Computed values

Formula	Space group	System	experimental value	Theory	Remark	Result
GeHfO3	No. 160	-	-	DFT-r2SCAN	-	directionally averaged hole effective mass (harmonic mean) 1.480 m₀; shear modulus (VRH average) 52.18 GPa; E_Hill 138.6 GPa; C11 268.6 GPa; C12 145.9 GPa
AuCuBr6	R-3	-	-	DFT-r2SCAN	-	volume 26.9 Å³ per atom
Cd3Mg2Se4Te	No. 44	-	-	DFT-HSE06	-	electron band mass 0.15 m₀
Al3B3N4As2	P3m1	-	-	rev-vdW-DF2	-	volume 11.3 Å³ per atom
InGaP2	No. 156	(0001) biaxial strain, ε = -0.75%	-	DFT-PBEsol	-	volume 22.5 Å³ per atom
BiOF	No. 166	-	BiOF (E0_1 type, P4/nmm): density 9.1 g/cm³	DFT-PBEsol	-	crystal density 8.825 g/cc; avg. NN distance r_NN 2.325 Å; length of lattice vector a 3.967 Å; unit-cell parameter c 20.21 Å; average nearest-neighbor distance at the 8-coordinate Bi site 2.465 Å
C7H4BrNO	No. 4	-	volume 11.71 Å³/atom (100 K, diffraction)	r²SCAN+D3(BJ)-ATM	-	volume 11.6 Å³ per atom
Li2CdGeS3Se	No. 8	-	-	DFT-HSE06	-	electron band mass 0.24 m₀
YSiGe	No. 187	ordered P-6m2 structure with 33% unlike-atom pairs	-	PET-OMat-S (machine-learned potential)	-	formation energy from the elements -0.49 eV per atom
Cs2CdPbO4	No. 1	-	-	B3PW91	-	calculated E_gap 2.23 eV
NbCoNiAl	P-43m	-	-	SevenNet-l3i5 (machine-learned potential)	-	highest Γ-point phonon frequency of the simulation cell 290.6 cm⁻¹; energy difference ΔE with respect to the F-43m ordered configuration -12.75 meV per atom
LaYO3	No. 148	ordered R-3 structure with 50% unlike-atom pairs	-	DFT-PBEsol	-	formation energy from the elements -3.52 eV per atom
Sn2TiSe5Te	No. 156	-	-	LDA+SOC	-	N(E) within ~0.2 eV of E_F 0.314 states/eV per atom
Ni5Ge	No. 12	(100) biaxial strain, ε = -1%	-	PET-OMat-S (machine-learned potential)	-	strain energy E_s 2.194 meV per atom; average in-plane normal stress (+ tensile, − compressive) -3.182 GPa
LaPt4AuGa2	No. 166	-	-	DFT-PBEsol	-	volume 18.1 Å³ per atom
Ga2Al4As3Sb3	No. 156	-	-	vdW-DF-C09	doubtful: it includes the strain energy of another functional's geometry	formation energy from the elements -0.23 eV per atom